Calculated properties

Compound & Symmetry & Case & Method & Result & experimental value \\
\hline
Ba2ZrTiO6 & Fm-3m & - & DFT-PBEsol & volume 13.6 Å³ per atom & - \\
pyrochlore Lu2Ti2O7 & Fd-3m & -3% biaxial strain in the (001) plane & DFT-HSE06 & calculated smallest direct gap 3.887 eV & - \\
NbWS3Se & P3m1, #156 & - & rev-vdW-DF2 & volume 19.2 Å³ per atom & - \\
Tl3AsSe2S & Cm, #8 & +1.6% [001] uniaxial strain & DFT-PBE & lowest optical phonon at the zone centre (negative if imaginary) 23.37 cm⁻¹ & - \\
SnPt3SSe7 & P3m1, #156 & - & r2SCAN+rVV10 & calculated band gap 0.00 eV & - \\
cobalt palladium silicide CoPdSi4 & I4_1/amd, #141 & - & DFT-PBEsol & volume 14.0 Å³ per atom & - \\
Ge4SiC3 & P3m1, #156 & pressure: 1.5 GPa & DFT-PBEsol & volume 13.1 Å³ per atom & - \\
4H-Ag & - & under biaxial strain of +1.2% in the (0001) plane & PET-OMat-S (machine-learned potential) & volume 18.1 Å³ per atom & unstrained Ag (P63/mmc): volume = 18.04 Å³/atom (diffraction) \\
Nb2WReS8 & P3m1 & - & PBE+D3(BJ) & density 6.281 g/cm³; mean distance to the nearest neighbour 2.429 Å; lattice constant a 3.239 Å; lattice constant c 23.63 Å; mean distance from the Re site to its 6 nearest neighbours 2.392 Å & - \\
lanthanum manganese iridium germanide La2Mn3Ir3Ge4 & P2/m, #10 & under biaxial strain of +0.75% in the (001) plane & DFT-PBE & magnetic moment 0.61 μB per atom & - \\
Al4TeSe2S & P3m1, #156 & lattice parameters set to Ga4TeSe2S values & PBE+D3(BJ) & bulk modulus 34 GPa & - \\
YNbO4 & P-4m2 & at 20 GPa & DFT-r2SCAN & hole mass (harmonic mean over directions) 1.290 m_e & - \\